{"formula": "AlNi2Mg", "sg": "P6_3/mmc", "xc": "r2SCAN", "incompressibility [GPa]": 102}
{"formula": "HgNa4P2", "sg": "R-3m", "case": "uniaxial [0001] strain of +0.75%", "xc": "PBEsol", "remark": "without LO-TO splitting", "top zone-centre optical mode [cm-1]": 334, "measured": "unstrained HgNa4P2 (R-3m): highest zone-centre phonon = 350 cm⁻¹ (powder, far-infrared absorption)"}
{"formula": "Ru2SrO6", "sg": "P-31m", "case": "biaxial ε∥ = -0.75%, (11-20) plane", "xc": "r2SCAN", "average volume per atom [Å³ per atom]": 13.5}
{"formula": "BiAlSe", "sg": "Cmc2_1", "xc": "PET-OMat-S (machine-learned potential)", "average volume per atom [Å³ per atom]": 30.4}
{"formula": "Zn3Se2Te", "sg": "P31m", "xc": "PBEsol", "formation energy [eV atom⁻¹]": -0.56}
{"formula": "beta-indium(II) selenide", "sg": "P6_3/mmc", "case": "uniaxial [0001] strain of +2%", "xc": "r2SCAN+D3(BJ)", "lattice parameter a [Å]": 4.013, "lattice constant c [Å]": 17.30, "density [g/cm³]": 5.336, "average nearest-neighbor distance [Å]": 2.644, "shortest Se–neighbor distance in the first coordination shell [Å]": 2.644, "longest center-to-vertex distance in the Se coordination polyhedron [Å]": 2.644, "measured": "unstrained InSe (P63/mmc): a = 4.005, c = 16.64 Å; unstrained InSe (hexagonal, P63/mmc): density = 5.55 g/cm³"}
{"formula": "ordered YSc0.5Al0.5N2", "sg": "C2/m", "case": "uniaxial [010] strain of +1%", "xc": "HSE06", "computed lowest direct band-gap energy E_dir [eV]": 2.367}
{"formula": "SnCu2Te3", "sg": "Cmc2_1", "case": "biaxial ε∥ = +2%, (001) plane", "xc": "BEEF-vdW", "mean density of states in a window of roughly ±0.4 eV centred on EF [states/eV per atom]": 0.337}